{"formula": "SrNiO₂", "sg": "Cmcm", "case": "opposite spins on successive (001) layers", "xc": "PBEsol", "volume [Å3/atom]": 14, "measured": "SrNiO2 (Cmcm): volume 14.34 Å³/atom (diffraction)"}
{"formula": "ScVBi2O6", "sg": "C2/c", "xc": "PBE+U", "calculated E_g sampled on the k-grid (possibly larger than the full-zone gap, set to 0 when less than 0.1 eV) [eV]": 1.63}
{"formula": "ZrPt3Si4", "sg": "Pm", "case": "-3% biaxial strain in the (001) plane", "xc": "PBEsol", "N(E) within ~0.2 eV of E_F [states/eV per atom]": 0.520, "strain energy [meV atom⁻¹]": 16.19, "mean in-plane stress (negative in compression) [GPa]": -5.671}
{"formula": "AgCuAl", "sg": "P3m1", "case": "ε_[0001] = -1.2%, uniaxial", "xc": "PBEsol", "volume [Å3/atom]": 15}